First-principles data

Task: estimate the HSE result for GaAl3O6 (Imm2).
Answer: calculated E_g^dir 5.51 eV, crystallographic density D_x 4.30 g/cm^3 and energy relative to competing phases 12 meV/atom
Experiment gives GaAl3O6 (alloy, R-3c) a band gap of 7.88 eV (film, XPS energy-loss onset).

Q: What does r²SCAN give for neutral V_Cu in CuHf₃InIrPtSbSn (P3m1, No. 156) (μ_Cu at the Cu-rich limit)?
A: The E_f is 2.24 eV.

Task: estimate the RPBE result for As₂BFe₄ (I4/mcm, No. 140) (compare: mixture).
Answer: volume calculated with the RPBE functional 12.36 Å³/atom, RPBE enthalpy of formation ΔH_f at 0 K -0.120 eV/atom and maximum local magnetic moment (RPBE) 2.05 μ_B

Task: estimate the optB86b-vdW result for cubic GeTe (Fm-3m).
Answer: net magnetic moment μ 0.00 μB per atom

Q: What does r2SCAN+rVV10 give for the (201) facet of α-GeMg₂O₄?
A: The surface energy γ is 1.61 J m-2.

Task: estimate the r2SCAN+rVV10, against HSE06's band edges result for Ag_Cd in CdP₂Si (Pna2₁, No. 33).
Answer: E_A − E_V for Ag 0.11 eV and deepest defect level measured from the nearest band edge 0.11 eV

Task: estimate the r²SCAN result for S₉Sr₄Ta₂ (P2/c, No. 13).
Answer: ΔH_f -1.83 eV/atom

Q: What does r²SCAN give for CrB-type ZrAl (Cmcm)?
A: The net magnetic moment μ is 0.00 μB per atom.

Q: What does r²SCAN give for Co₂Pt (C2/m, No. 12)?
A: The atomic volume is 12.6 Å³/atom.

Task: estimate the r²SCAN result for AsCdK (P4/nmm, No. 129).
Answer: net magnetic moment μ 0.00 μB per atom

Q: What does r²SCAN give for Be₁₈Hf₁₇NbScTe₁₈ (Pmm2, No. 25)?
A: The calculated energy gap is 0.00 eV.

Task: estimate the r2SCAN+rVV10 result for Zn2InAsTe2 (P3m1).
Answer: hydrogenic donor binding energy 7.0 meV, a_B* of a hydrogen-like donor 85.5 angstrom and effective static dielectric constant seen by a point charge 12.0